Calculated properties

Crystal	Symmetry	System	experimental value	Method	Remark	Result
RuHfSr₂O₆	C2/m	-	-	DFT-PBE	-	length of lattice vector a 9.866 Å; lattice parameter b 5.698 Å; unit cell dimension c 5.736 Å; calculated density 6.960 g/cm3; average nearest-neighbour interatomic distance 2.124 Å; conventional-cell β 125.4 degrees
VBiN₂F₂	Cmmm	-	-	DFT-PBE	-	length of lattice vector a 6.718 Å; lattice parameter b 7.504 Å; unit cell dimension c 3.352 Å; calculated density 6.406 g/cm3; average nearest-neighbour interatomic distance 2.002 Å; minimum first-shell coordination distance d_min of F 2.111 Å
SrC2N2Se2	C2/c	-2.4% uniaxial strain along [001]	-	DFT-PBEsol	-	length of lattice vector a 10.42 Å; lattice parameter b 6.734 Å; unit cell dimension c 7.920 Å; calculated density 3.557 g/cm3; average nearest-neighbour interatomic distance 1.562 Å; minimum first-shell coordination distance d_min of C 1.188 Å
tungsten disilicide	Fddd	-	-	DFT-PBEsol	-	mean density of states in a window of roughly ±0.4 eV centred on EF 0.325 states/eV per atom
LiTiC2O6	R32	-	-	PET-OMat-S (machine-learned potential)	-	elastic stiffness c44 8.87 GPa; νH 0.321
AlGa₂InO₆	Cm	-	-	DFT (LDA)	doubtful: it includes the strain energy of another functional's geometry	heat of formation -2.27 eV atom⁻¹
CSiO₄	F4̄3m	-	-	SevenNet-0+D3(BJ) (machine-learned potential)	-	lowest optical phonon frequency at Γ (imaginary shown as negative) -192.1 1/cm
Zn₇CdS₆Te₂	P3m1	-	-	DFT-PBEsol	doubtful: the gap is so narrow that the bands may be crossed or inverted	calculated energy band gap 0.11 eV
glaserite-type K3NaSe2O8	P-3m1	-	-	DFT-r2SCAN	-	lowest optical phonon frequency at Γ (imaginary shown as negative) 36.87 1/cm; average high-frequency dielectric constant 2.430; long-wavelength index of refraction (isotropic average) 1.559; birefringence (ne − no) 0.020
La2Ni5Cu5	Amm2	-4.5% biaxial strain in the (001) plane	-	PET-OMat-S (machine-learned potential)	-	volume 14.2 Å^3/atom
GaY2H9	P-3m1	-	-	DFT-PBE	-	heat of formation -0.05 eV atom⁻¹
CuSc₂S₃Se	P6̄m2	+1.5% strain along the [112̄0] axis, no transverse cell relaxation	-	PBE+D3(BJ)	-	magnetization M 0.06 Bohr magnetons per atom
CuAu-I ordered InGaAs2	P-4m2	-	-	DFT-PBEsol	-	heat of formation -0.23 eV atom⁻¹
SiGe₅N₈	Pm	(001) biaxial strain, ε = +3%	-	PET-OMAD-S (machine-learned potential)	-	energy difference ΔE with respect to the unstrained lattice 22.76 meV atom⁻¹; mean biaxial stress (tension positive) 9.758 GPa
SiPdGe	P4/nmm	-	-	DFT-PBEsol	-	heat of formation -0.01 eV atom⁻¹
BiLi	P4/mmm	at p = 2 GPa	-	DFT-PBEsol	-	volumetric strain -4.693 %
thallium(I) iodide	-	freestanding sheet, biaxially strained in plane by +1%	-	DFT (LDA)	-	electron affinity (EA) 2.90 eV
Zr3TaC4	Pm-3m	-	-	DFT-r2SCAN	-	volume 12.5 Å^3/atom
Mo3ReS5Se3	P3m1	-	-	PBE+D3(BJ)	-	heat of formation -0.73 eV atom⁻¹
Ga₂TeSe	P3m1	(0001) biaxial strain, ε = +1.2%	-	PBE+D3(BJ)	-	volume 27.6 Å^3/atom
HfNbB2	Pmn21	-	-	PET-OMAD-S (machine-learned potential)	-	heat of formation -0.83 eV atom⁻¹
Al5C3N	P63mc	-	-	DFT-PBE	doubtful: it includes the strain energy of another functional's geometry	heat of formation -0.37 eV atom⁻¹
WMo3S8	Cm	-2% uniaxial strain along [010]	-	vdW-DF-cx	-	energy difference ΔE with respect to the unstrained lattice 5.159 meV atom⁻¹; uniaxial stress (+ tensile, − compressive) -4.826 GPa
Ca4Ni6SO16	Fmm2	-	-	PBE+U	-	volume 15.0 Å^3/atom
NbVO₄	P2₁/c	spin-unpolarized	-	PW91	doubtful: it includes the strain energy of another functional's geometry	ΔE with respect to the FM-initialized state 352.4 meV per V atom
cobalt carbonate	R3̄c	-	-	LDA+U	-	electron effective mass m* 1.89 m_0
scheelite-type sodium perrhenate	-	(001) biaxial strain, ε = +3.6%	-	WC	-	energy difference ΔE with respect to the unstrained lattice 4.878 meV atom⁻¹; mean biaxial stress (tension positive) 1.450 GPa
AlGaNa₂O₄	C2/m	-	-	DFT-PBEsol	-	heat of formation -2.27 eV atom⁻¹
HfSiO4	P21/c	-	HfSiO4 (tetragonal, I41/amd): density = 7 g/cm³ (298 K)	DFT-r2SCAN	-	calculated density 7.564 g/cm3; average nearest-neighbour interatomic distance 1.823 Å; length of lattice vector a 5.296 Å; lattice parameter b 4.544 Å; unit cell dimension c 5.282 Å; conventional-cell β 110.8 degrees
LiPd2Sn	Fm-3m	-	-	DFT-PBEsol	without LO-TO splitting	highest optical phonon frequency at Γ 360 1/cm
tantala	Cmmm	-	Ta2O5 (Pmmm): volume = 12.73 Å³/atom (diffraction)	CHGNet 0.3.0 (machine-learned potential)	-	volume 14.1 Å^3/atom
GaSc₃N₄	P4/mmm	-	-	GW (G0W0@PBE)	-	calculated minimum direct band gap 1.196 eV